At the PBEsol level, GaIn<sub>2</sub>Sc<sub>3</sub>N<sub>6</sub> (P-3m1, #164) (remark: without LO-TO splitting) shows a highest zone-center phonon frequency of 624 cm⁻¹.

According to MACE-MPA-0 (machine-learned potential), HgCd<sub>2</sub>Mg<sub>2</sub>Te<sub>5</sub> (Imm2, #44) (remark: without LO-TO splitting) has a highest zone-center phonon frequency of 233 cm⁻¹.

According to LDA, SrNaP (F-43m, #216) has a volume of 27.4 Å³ per atom.

At the LDA level, chlorine (Fmmm, #69) (P = 2 GPa) (remark: without LO-TO splitting) shows a highest zone-center phonon frequency of 435 cm⁻¹. In experiments on Cl (Cmce) at ambient pressure, the highest zone-centre phonon is 540 cm⁻¹ (15 K, Raman spectroscopy).

According to HSE06, Ta<sub>4</sub>NbHf<sub>3</sub>Ge<sub>4</sub> (Amm2, #38) (remark: doubtful: the cell and its end members may not have kept one structure) has an energy of mixing from HfTaGe and NbTaGe in the I4/mmm structure of -14.41 meV/atom.

At the PBEsol level, Al<sub>3</sub>Cu (P-3m1, #164) shows a volume of 14.7 Å³ per atom.

According to PET-OMat-S+D3(BJ) (machine-learned potential), Y2S2BrI (Pmm2) (on the lattice of Sc2S2BrI) (remark: without LO-TO splitting) has a highest zone-center phonon frequency of 401 cm⁻¹.

At the HISS level, ordered HgS<sub>0.8</sub>Se<sub>0.2</sub> (I4/mmm, #139) shows a volume of 21.2 Å³ per atom.